First-principles data

vdW-DF3-opt2 predicts that Ge3Si [Pmma] (+3% biaxial strain in the (010) plane) has an atomic volume of 23.3 Å³/atom.
DFT-PBEsol gives Zn2SnTe4 [P-42m, No. 111] an atomic volume of 30.9 Å³/atom.
DFT-PBEsol gives Sr4PdPt3As4 [C2, No. 5] an atomic volume of 22.7 Å³/atom.
optB88-vdW gives Sr3AsBr3 [Pm-3m, No. 221] an atomic volume of 34.3 Å³/atom.
PET-OMAD-S (machine-learned potential) gives W2RuPt [Cmmm] an atomic volume of 14.8 Å³/atom.
DFT-PBEsol gives Mo3TiC2Ge2 [P3m1, No. 156] an atomic volume of 13.0 Å³/atom.
PET-OMat-S (machine-learned potential) gives ZnPt5P [P4/mmm, No. 123] an atomic volume of 15.3 Å³/atom.
DFT-PBEsol gives FePtNi2N [P4/mmm, No. 123] (remark: not the ground state) an atomic volume of 10.7 Å³/atom.
PET-OMat-S (machine-learned potential) predicts that 3R-copper(I) aluminate (ε_biax = +0.5% in the (10-10) plane) has an atomic volume of 10.3 Å³/atom. Experiment gives unstrained CuAlO2 (R-3m) a volume of 10.04 Å³/atom (diffraction).
r²SCAN-L gives Ag2ZnSiS2TeSe [Cm, No. 8] an atomic volume of 23.9 Å³/atom.
TM gives Pd9Al2Sn [P-3m1] an atomic volume of 14.9 Å³/atom.
r²SCAN+D3(BJ)-ATM predicts that YInSe3 [Cm, No. 8] has an atomic volume of 28.9 Å³/atom.
PET-OMat-S (machine-learned potential) gives TiTaNbC3 [P-3m1, No. 164] an atomic volume of 11.0 Å³/atom.
DFT (LDA) gives GeBi2Se4 [R3m, No. 160] an atomic volume of 26.2 Å³/atom.
EAM (force field) gives Fe3Ni5 [P2/m, No. 10] an atomic volume of 11.2 Å³/atom.
AM05 gives ZrRu6P4 [P-6m2, No. 187] an atomic volume of 13.4 Å³/atom.
DFT-PBEsol gives HfNb3Sn2 [Amm2] (remark: doubtful: it relaxed to a cell whose proportions differ from the given one's by over 8%) an atomic volume of 19.2 Å³/atom.
HSE06+D3 gives orthorhombic mercury oxide (ε_biax = -1% in the (001) plane) an atomic volume of 17.0 Å³/atom. Experimentally, unstrained HgO (Pnma) has a volume of 16.07 Å³/atom (diffraction).
GFN1-xTB (tight binding) predicts that WSi3C4 [Amm2] has an atomic volume of 12.0 Å³/atom.
DFT-HSE06 predicts that NaBaLaBr6 [P3, No. 143] has an atomic volume of 31.0 Å³/atom.
DFT-PBEsol predicts that TiRhCu [C2/c, No. 15] (ε_biax = +1.5% in the (010) plane) has an atomic volume of 13.8 Å³/atom.
PET-OMAD-S (machine-learned potential) predicts that Nb6Pt3CuNi2 [C2/m, No. 12] has an atomic volume of 15.0 Å³/atom.
DFT (LDA) gives YScIn2N4 [I4/mmm, No. 139] (pressurized to 8 GPa) an atomic volume of 12.0 Å³/atom.
DFT (LDA) predicts that Mg2HgSn [Fm-3m, No. 225] has an atomic volume of 21.2 Å³/atom.
DFT-r2SCAN predicts that ordered CaIn1.5Ga0.5Te4 [Pm, No. 6] has an atomic volume of 34.2 Å³/atom.
DFT-PBEsol gives Pd2AuAl [P4/mmm] an atomic volume of 14.8 Å³/atom.
DFT-PBEsol gives AlAgCu2 [P4mm, No. 99] an atomic volume of 13.5 Å³/atom.
DFT-PBEsol gives Nb3Ru [C2/m, No. 12] an atomic volume of 16.3 Å³/atom.
DFT-HSE06 gives Co4Rh [I4/m, No. 87] an atomic volume of 12.2 Å³/atom.
DFT-r2SCAN gives ZnHfF6 [Fm-3m] an atomic volume of 16.1 Å³/atom.
SevenNet-l3i5 (machine-learned potential) predicts that ZnAlNO [Pca21, No. 29] has an atomic volume of 11.4 Å³/atom.
DFT-PBEsol predicts that NbNi [P4/nmm, No. 129] has an atomic volume of 14.1 Å³/atom.